First-principles data

With r²SCAN+U, we obtain for Fe5O4H3F6 [P1] (remark: the magnetic order is undecided) a largest atomic magnetic moment of 3.89 Bohr magnetons, a saturation magnetic polarisation Js of 0.00 T and an E(lowest non-FM order) − E(FM) of -26 meV per magnetic atom.
With PBEsol, we obtain for HfRbFrF6 [R3] an average volume per atom of 23.5 Å³ per atom.
With r²SCAN+rVV10, we obtain for UNBr [I4/mmm] a ΔHf of -1.80 eV per atom.
Calculations on Bi2Ba2Te2S3 [P-4m2] with r²SCAN+rVV10 yield an average volume per atom of 33.1 Å³ per atom.
Calculations on KOH·2H2O [P4mm] (compare: mixture) with LDA yield a V_LDA of 8.10 Å³ per atom and a LDA formation energy of -1.432 eV per atom. In experiments on KOH(H2O)2 (phase not stated), the formation enthalpy is -251.2 kcal/mol (298.15 K).
With r²SCAN+U, we obtain for Cr2K3O4F4 [C2] a ΔHf of -2.46 eV per atom.
Calculations on Al2CrBO6 [P1] with r²SCAN+U yield a net magnetic moment μ of 0.00 Bohr magnetons per atom.
Calculations on Ba2FeO4 [Cmce] with r²SCAN+U yield a density ρ of 6.18 g/cm3.
Calculations on ordered PdSe0.5S1.5 [P1] with r²SCAN+rVV10 yield a net magnetic moment μ of 0.00 Bohr magnetons per atom.
With r2SCAN, we obtain for YAsP4 [P21/m] a net magnetic moment μ of 0.00 Bohr magnetons per atom.
With r2SCAN, we obtain for AgCsTe2 [I4/mmm] an average volume per atom of 36.3 Å³ per atom.
Calculations on Ti2In3 [P4/m] with r2SCAN yield a bulk modulus K of 97 GPa.
Calculations on FeLiS2 [P1] with r²SCAN+rVV10 yield a net magnetic moment μ of 0.00 Bohr magnetons per atom.
Calculations on MnBa4O5 [Pmmn] with PBE yield a density ρ of 5.85 g/cm3, a decomposition energy (negative if stable) of 55 meV per atom, an E_coh per atom of 5.00 eV per atom and a DOS(EF) of 0.05 per eV per atom.
Calculations on Mg2La3SbO9 [P1] with r2SCAN yield a ΔHf of -3.10 eV per atom.
Calculations on Co2FeP2 [C2/m] with PBE yield a density ρ of 6.62 g/cm3, a decomposition energy (negative if stable) of 314 meV per atom, an E_coh per atom of 4.67 eV per atom and a DOS(EF) of 0.94 per eV per atom.
Calculations on YCr2Ge2 [I4/mmm] with PBE yield a net magnetic moment μ of 0.00 Bohr magnetons per atom.
Calculations on Au2Li2P2S6 [C2/m] with optB86b-vdW yield a net magnetic moment μ of 0.00 Bohr magnetons per atom.
Calculations on TeO3 [P6322] with r2SCAN yield an average volume per atom of 11.0 Å³ per atom. Experimentally, TeO3 (R-3c) has a volume of 11.35 Å³/atom (diffraction).
Calculations on Be2Ni2CoTm [Cmmm] with PBE yield a bulk modulus K of 144 GPa.
With r²SCAN+U+rVV10, we obtain for MnCl3 [C2/c] an average volume per atom of 21.5 Å³ per atom.
Calculations on Sc2NaO4H [P-3m1] with r2SCAN yield a theoretical VBM–CBM gap of 4.59 eV.
With r2SCAN, we obtain for Rb4CuO4 [Cm] an average volume per atom of 20.2 Å³ per atom.
Calculations on CuRbBr3 [I4/mcm] with r²SCAN+rVV10 yield a density ρ of 4.62 g/cm3, a decomposition energy (negative if stable) of -11 meV per atom, an E_coh per atom of 2.95 eV per atom and a DOS(EF) of 0.16 per eV per atom.
Calculations on Co2Y5Te2 [Cmcm] with r2SCAN yield a density ρ of 5.98 g/cm3, a decomposition energy (negative if stable) of -8 meV per atom, an E_coh per atom of 4.62 eV per atom and a DOS(EF) of 0.66 per eV per atom.
With r²SCAN+rVV10, we obtain for GeAsF7 [R3m] a net magnetic moment μ of 0.00 Bohr magnetons per atom.
Calculations on Ir5Ni2W2Ti [Amm2] with r2SCAN yield a net magnetic moment μ of 0.00 Bohr magnetons per atom.
Calculations on TiNdKO4 [P4/nmm] with r²SCAN+rVV10 (remark: 4f levels left out) yield a theoretical VBM–CBM gap of 3.00 eV.
With r2SCAN, we obtain for LiPb2F5 [I41/a] a density ρ of 7.60 g/cm3, a decomposition energy (negative if stable) of 111 meV per atom and an E_coh per atom of 4.03 eV per atom.
With r2SCAN, we obtain for C15 Co2Lu a ΔHf of -0.20 eV per atom.
Calculations on TaFeO4 [Cmmm] with r²SCAN+U yield a bulk modulus K of 213 GPa.
With r2SCAN, we obtain for NdOH [P21/m] an average volume per atom of 13.3 Å³ per atom.